Simulation summary

Formula  Space group  Case  Method  Remark  Result  observed
Zr3Fe (110) surface  P4/mmm  film 6.8 angstroms in thickness  HSE06 hybrid DFT  doubtful  largest spin moment on one atom 2.692 μB  -
PbFCl-type NdSF  -  -  DFT (PBEsol)  -  largest spin moment on one atom 2.968 μB  -
Ba2OsInO6  Fm-3m  -  DFT (PBEsol)  not the ground state  largest spin moment on one atom 1.485 μB  -
TlGeVCl6  P312  -  r2SCAN meta-GGA  -  largest spin moment on one atom 1.872 μB  -
Rb2ReI6 (111) surface  Fm-3m  film 19.4 angstroms in thickness  r2SCAN meta-GGA  not the ground state  largest spin moment on one atom 2.336 μB  -
Hf2MoO6  C2/m  -  MS0  -  largest spin moment on one atom 1.769 μB  -
KFeCl3  C2/m  -  DFT-LDA  -  largest spin moment on one atom 3.222 μB  KFeCl3 (Pnma): ordered moment = 4.1 μB (for Fe, 4.2 K, neutron diffraction)
Co2Ge3O8 (100) surface  C2/m  film 9.5 angstroms in thickness  DFT (PBEsol)  -  largest spin moment on one atom 2.503 μB  -
BaCo2F6  P-31m  (11-20) surface, 8.0 Å film  HSE06 hybrid DFT  -  largest spin moment on one atom 2.731 μB  -
uranium nitride chloride  P4/nmm  -  PBEsol+U+SOC  -  largest spin moment on one atom 1.390 μB; largest orbital moment on one atom, in size 1.555 μB  -
Ba3SrTa2O9  P-3m1  C_O center (6-fold site), C doping level: 11.1%  DFT (PBEsol)  doubtful: differences from other cells or methods may come from unequal k-meshes, smearings or other settings  largest spin moment on one atom 1.154 μB  -
chromic oxide  -  slab model of the (010) surface, ≈8-Å-thick layer  HSE06 hybrid DFT  not the ground state  largest spin moment on one atom 2.903 μB  -
RbLiRhF6 (11-20) surface  P312  film 7.9 angstroms in thickness  r2SCAN+rVV10  -  largest spin moment on one atom 0.617 μB  -
K3CrH6  Fm-3m  -  AM05  -  largest spin moment on one atom 2.944 μB  -
TlCoF6  R-3  -  r2SCAN meta-GGA  -  largest spin moment on one atom 3.192 μB  -
Rb3Mn2Br7  I4/mmm  (100) surface, 7.9 Å film  HISS  not the ground state  largest spin moment on one atom 4.703 μB  -
perovskite YRuO3 (001) surface  -  film 5.1 angstroms in thickness  HSE06 hybrid DFT  -  largest spin moment on one atom 1.875 μB  -
CuGaCl2I2  P1  neutral V_Cu center, supercell of 36 atoms  r2SCAN+rVV10  -  largest spin moment on one atom 0.155 μB  -
Ca3FeN3 (110) surface  Cmcm  film 12.8 angstroms in thickness  HSE06 hybrid DFT  -  largest spin moment on one atom 2.771 μB  -
NiTeO4  P-1  -  HLE17  -  largest spin moment on one atom 1.608 μB  -
CaFeGe2O6  C2/c  -  r2SCAN meta-GGA  -  largest spin moment on one atom 3.563 μB; density of states within about 0.4 eV of the Fermi level 0.202 states/eV per atom; spin polarisation near the Fermi level -95.17 %  ordered moment = 4.4 μB (for Fe, 4 K, neutron powder diffraction)
KEuSiS4  P2_1/m  Ga_Si center, 1/4 substitution  HSE06 hybrid DFT  -  largest spin moment on one atom 6.612 μB  -
Ba3MnGe2O8  P-3m1  -  PBEsol+SOC  -  largest spin moment on one atom 4.429 μB; largest orbital moment on one atom, in size 0.000 μB  -
NaTl2CrCl6  P-3m1  -  vdW-DF  -  largest spin moment on one atom 2.941 μB  -
SnSi5Ge6  P2  neutral Si_i center, supercell of 24 atoms  DFT (PBEsol)  -  largest spin moment on one atom 0.003 μB  -
NiTaO4  I41md  -  PBEsol+U  -  largest spin moment on one atom 1.123 μB  -
TbRuGa3  Pm-3m  -  HSE06 hybrid DFT  -  largest spin moment on one atom 6.055 μB  -
Gd2V2O7  P-1  -  DFT (PBEsol)  not the ground state  largest spin moment on one atom 6.862 μB  -
Cs4RuO4 (001) surface  I4/m  film 5.9 angstroms in thickness  BEEF-vdW  not the ground state  largest spin moment on one atom 1.300 μB  -
LaPd8Ni4  I4/mmm  -  HSE06 hybrid DFT  -  largest spin moment on one atom 1.260 μB  -
vanadium(II) selenide  P6_3/mmc  -  HSEsol  not the ground state  largest spin moment on one atom 2.669 μB  -
GdZnPO (11-20) surface  R-3m  film 7.8 angstroms in thickness  HSE06 hybrid DFT  -  largest spin moment on one atom 6.852 μB  -